Simulation summary

orthorhombic CoNi2PdSi8 (space group Pmm2) | LAK (remark: doubtful: it includes the strain energy of another functional's geometry) | CoNi3Si8–CoPd3Si8 mixing energy (Pmmm endmembers as reference): 13.81 meV atom⁻¹
TaSnS2Se2 (space group Pm), As substituting for S (next to 2 Sn and 1 Ta), 1 in 8 | optB88-vdW (remark: doubtful: it includes the strain energy of another functional's geometry) | energy of substitution: 1.52 eV
orthorhombic AlGaNP (space group Pmm2) | RPBE (remark: doubtful) | D(E) averaged from about 0.4 eV below to about 0.4 eV above EF: 0.047 states/eV per atom
hexagonal Al6NiRu (space group P-6m2), (11-20) surface plane, 10.4 Å film | DFT-LDA | specific surface energy: 1.38 J m-2
ilmenite cadmium titanate (space group R-3), (10-11) surface plane, 13.0 Å film | r2SCAN meta-GGA | EA: 3.14 eV
spinel cadmium gallate (space group Fd-3m), neutral Ga vacancy, 28-atom cell, from the pure elements | MACE-MPA-0 (machine-learned potential) | formation energy E_f: 8.72 eV
SnGeSi8C10 (space group Pm) | DFT (PBEsol) | density: 4.021 g/cm^3 | average distance from each atom to its closest neighbor: 1.901 Å | a: 5.453 Å | unit cell dimension b: 3.145 Å | c lattice constant: 13.04 Å | conventional unit cell angle β: 98.02 degrees
monoclinic CNa2O7PSc (space group P21/m) | DFT-LDA | calculated maximum bandgap in the neighbourhood of the Fermi energy: 4.357 eV | calculated energy gap between occupied and unoccupied states: 4.357 eV
hexagonal Li11Mg (space group P-6m2), neutral Li vacancy (site 2 of 6), 48-atom cell | WC | D(E) averaged from about 0.4 eV below to about 0.4 eV above EF: 0.458 states/eV per atom
trigonal ordered MoS1.5Te0.5 (space group P3m1), Bi replacing Te, 1 in 4 | DFT-LDA (remark: doubtful: it includes the strain energy of another functional's geometry) | energy of substitution: 1.14 eV
VO (space group R-3m), Cr substituting for V, 1 in 16 | DFT (PBE) | energy of substitution: 1.02 eV
monoclinic C3Si8Sn (space group Cm) | DFT (PBEsol) | ΔEf: 0.15 eV atom⁻¹
1T-platinum ditelluride | PET-MAD-S 1.6 (machine-learned potential) (remark: doubtful: it relaxed to a cell whose proportions differ from the given one's by over 8%) | volume per atom: 26.5 Å^3/atom; vs observed: volume = 24.43 Å³/atom (diffraction)
Fe6GaBi (space group P-6m2) | r2SCAN meta-GGA | D(E) averaged from about 0.4 eV below to about 0.4 eV above EF: 0.506 states/eV per atom | spin polarization ratio near the Fermi energy: -31.48 % | largest atomic spin magnetic moment: 2.675 μB
trigonal S4Se2Sn3 (space group P3m1) | DFT (PBE) (remark: doubtful: it includes the strain energy of another functional's geometry) | ΔEf: -0.33 eV atom⁻¹
monoclinic Al2AsGaN2 (space group P21) | DFT (PBE) | effective mass of electrons: 0.18 m₀
TiMoN2 (space group P-6), Nb substituting for Mo (site 1 of 3), 11.1% Nb | SCAN | D(E) averaged from about 0.4 eV below to about 0.4 eV above EF: 0.167 states/eV per atom
WMoTe4 (space group Pmn21), sheet, 3 layers | DFT (PBE) | D(E) averaged from about 0.2 eV below to about 0.2 eV above EF: 0.242 states/eV per atom
AlNaSi, (100) film, about 8 Å thick, with Tl for the outermost Al | rev-vdW-DF2 | work function Φ: 3.87 eV
trigonal Al3Cu2Ni (space group P-3m1), (10-10) surface plane, 3.6 Å film | optB86b-vdW (remark: doubtful: it includes the strain energy of another functional's geometry) | specific surface energy: 1.68 J m-2
triclinic AuBrI2Rb (space group P-1) | DFT (PBEsol) | polycrystalline shear modulus in the Voigt-Reuss-Hill approximation: 4.44 GPa | VRH Young's modulus: 11.96 GPa | highest phonon frequency at q = 0 for the cell used in the calculation: 228.3 cm^-1 | RbAuI3–RbAuBr3 mixing energy (C2/m endmembers as reference): 3.722 meV atom⁻¹ | ν_VRH: 0.348 | polycrystalline longitudinal elastic wave velocity vl: 1.855 km/s
monoclinic ordered Hf0.5Ti0.5O2 (space group C2/m), (001) surface plane, 6.5 Å film | DFT (PBE) | calculated direct gap Eg,dir: 3.415 eV
hexagonal aluminum monoxycarbide (space group P-6m2), (11-20) surface plane, 5.2 Å film | optB88-vdW | ionisation energy: 5.05 eV
hexagonal CGe3 (space group P63mc), neutral Ge-on-C antisite defect, 32-atom cell, C-rich | DFT (PBEsol) | formation energy E_f: -2.23 eV